DFT-PBE predicts that CuInGeS₄ (I4̄) (under biaxial strain of +1.2% in the (001) plane) has a V/N of 23.4 Å3/atom.
DFT-PBEsol gives ordered Al₀.₇₅In₀.₂₅P (Pm3̄m) a V/N of 17.2 Å3/atom.
CHGNet 0.3.0 (machine-learned potential) gives Bi₂FeAlO₆ (P4/mmm) a V/N of 11.6 Å3/atom.
SevenNet-l3i5 (machine-learned potential) gives hexagonal WC (P-6m2) a V/N of 10.6 Å3/atom. Measurements on it find a volume of 10.38 Å³/atom (300 K, diffraction).
DFT-PBEsol gives LuGaO3 (P3m1) (remark: doubtful) a V/N of 11.9 Å3/atom.
DFT-PBE predicts that brizziite (NaSbO₃) (under biaxial strain of -1.2% in the (0001) plane) has a V/N of 13.4 Å3/atom. As measured, unstrained NaSbO3 (R-3) has a volume of 12.92 Å³/atom (diffraction).
SevenNet-0 (machine-learned potential) gives Mo2FeB2 (P4/mbm) (+1% uniaxial strain along [100]) a V/N of 10.6 Å3/atom. Experimentally, unstrained Mo2FeB2 (P4/mbm) has a volume of 10.60 Å³/atom (diffraction).
DFT-PBEsol predicts that ZrGe₃O₈ (C222) (under biaxial strain of -2% in the (100) plane) has a V/N of 11.2 Å3/atom.
CHGNet 0.3.0 (machine-learned potential) predicts that GaAl3N4 (P-4m2) (-1.2% biaxial strain in the (110) plane) has a V/N of 10.8 Å3/atom.
DFT-PBE predicts that ordered Cd₀.₃₇₅Mg₀.₆₂₅S (P3m1) has a V/N of 24.4 Å3/atom.
DFT (LDA) predicts that TaVSi₄ (P2) has a V/N of 13.2 Å3/atom.
RPBE predicts that cubic Rb₂S has a V/N of 42.9 Å3/atom. As measured, it has a volume of 37.31 Å³/atom (diffraction).
PET-OMAD-S (machine-learned potential) gives InGa₂N₂Bi (P3m1) a V/N of 18.0 Å3/atom.
DFT-r2SCAN predicts that Na2H8AsPO10 (Pm) (at 9 GPa) has a V/N of 8.3 Å3/atom.
PBE+rVV10L predicts that ordered SnS₀.₅Se₀.₅ (Pmm2) (under biaxial strain of -2% in the (001) plane) has a V/N of 25.5 Å3/atom.
DFT-PBE gives MgSc₂C₂ (P6̄m2) (under biaxial strain of -1% in the (0001) plane) a V/N of 15.5 Å3/atom.
MACE-MPA-0 (machine-learned potential) predicts that Ag₁₂Sn₃Sb (Pmm2) (-3% [100] uniaxial strain) has a V/N of 19.5 Å3/atom.
DFT-r2SCAN gives zinc-blende CdS (F-43m) (at 2 GPa) a V/N of 24.7 Å3/atom. Experiment gives CdS (F-43m) at ambient pressure a volume of 24.81 Å³/atom (diffraction).
DFT-r2SCAN predicts that ordered In₀.₅Ga₀.₅N (P4̄m2) (under biaxial strain of -1% in the (001) plane) has a V/N of 13.3 Å3/atom.
PBEsol+D3(BJ) predicts that wurtzite AlSb (P6₃mc) has a V/N of 28.2 Å3/atom. Experimentally, AlSb (F-43m) has a volume of 28.86 Å³/atom (diffraction).
BLYP gives ordered PbTe₀.₅S₀.₅ (P4̄m2) a V/N of 44.9 Å3/atom.
DFT-PBEsol predicts that D022 TiAl₃ (I4/mmm) (under biaxial strain of +1.5% in the (001) plane) has a V/N of 16.0 Å3/atom.
GFN1-xTB (tight binding) gives Ga₃PAs₂ (I4̄m2) a V/N of 23.5 Å3/atom.
DFT-PBE predicts that HfWSi₄ (P2/c) has a V/N of 14.9 Å3/atom.
GFN1-xTB (tight binding) predicts that In₂GaAl₂P₅ (R3m) (+3.6% [11̄00] uniaxial strain) has a V/N of 23.7 Å3/atom.
PET-OMat-S+D3(BJ) (machine-learned potential) predicts that HgF₂ (P4₂/mnm) has a V/N of 17.3 Å3/atom. When HgF2 (Fm-3m) is measured, the volume is 14.17 Å³/atom (diffraction).
SevenNet-l3i5 (machine-learned potential) gives Mo₅TiN₆ (P3̄m1) a V/N of 10.2 Å3/atom.
GFN1-xTB (tight binding) predicts that Co₃NiSi₈ (Pm3̄m) has a V/N of 13.9 Å3/atom.
DFT-PBE predicts that CoNi₃Cu₈ (Pm3̄m) has a V/N of 13.9 Å3/atom.
GFN1-xTB (tight binding) predicts that Si11C (Pm) has a V/N of 20.0 Å3/atom.
PW91 gives SrCd₃F₈ (Pm3̄m) a V/N of 14.4 Å3/atom.
PBE+D3(BJ) predicts that PtSSe (P3m1) has a V/N of 18.4 Å3/atom.